Computed values

crystal, space group, case, theory, result, experiment
In₄La₃Ge₂, C2/m, "biaxial ε∥ = +1.5%, (001) plane", hybrid DFT (HSE06), DOS within ~0.2 eV of EF 0.314 states/eV per atom; strain energy Es 5.981 meV per atom; mean in-plane normal stress in the tension-positive convention 2.212 GPa, -
Al₆CoNiPt₂, P3m1, -, optB88-vdW, DOS within ~0.2 eV of EF 0.344 states/eV per atom, -
Pd4Cu3Ge, I4/mmm, -, r²SCAN-L, DOS within ~0.2 eV of EF 0.323 states/eV per atom, -
AlCuPd₂, Fm-3m, -, hybrid DFT (HSE06), DOS within ~0.2 eV of EF 0.328 states/eV per atom; mean Fermi velocity ⟨vF⟩ 9.527 10⁵ m/s, -
C11b AlCr₂, I4/mmm, under uniaxial strain of +1% in the [001] direction, hybrid DFT (HSE06), DOS within ~0.2 eV of EF 0.452 states/eV per atom; mean Fermi velocity ⟨vF⟩ 5.051 10⁵ m/s, -
GaHgGd, P6₃/mmc, under uniaxial strain of +1% in the [1-100] direction, DFT (PBEsol), DOS within ~0.2 eV of EF 0.608 states/eV per atom; spin polarization around the Fermi energy -21.79 %; max. atomic spin moment ms 6.895 μ_B; strain energy Es 0.725 meV per atom; longitudinal stress in uniaxial tension (+) or compression (−) 1.224 GPa, -
LiCu₃Au₄, I4/mmm, -, hybrid DFT (HSE06), DOS within ~0.2 eV of EF 0.196 states/eV per atom, -
TiSn2S6, P-31m, on the lattice of HfSn2S6, DFT-LDA, DOS within ~0.2 eV of EF 0.196 states/eV per atom, -
infinite-layer CuSrO₂, P4/mmm, "biaxial ε∥ = -3.6%, (100) plane", DFT (PBEsol), DOS within ~0.2 eV of EF 0.181 states/eV per atom; mean Fermi velocity ⟨vF⟩ 6.602 10⁵ m/s; strain energy Es 25.56 meV per atom; mean in-plane normal stress in the tension-positive convention -9.492 GPa, -
V3B2, P4/mbm, -0.8% biaxial strain in the (001) plane, hybrid DFT (HSE06), DOS within ~0.2 eV of EF 0.208 states/eV per atom, -
Sr2CoWO6, Fm-3m, -, DFT (r2SCAN), DOS within ~0.2 eV of EF 0.454 states/eV per atom; spin polarization around the Fermi energy -100 %; max. atomic spin moment ms 2.706 μ_B, "Sr2CoWO6 (P21/c): ordered moment 2.35 μB (powder, for Co, 4 K, neutron diffraction)"
Bi₂AgAu₂Ni₃, Amm2, constrained to the Ni₃Au₂AgSn₂ lattice, DFT (r2SCAN), DOS within ~0.2 eV of EF 0.482 states/eV per atom, -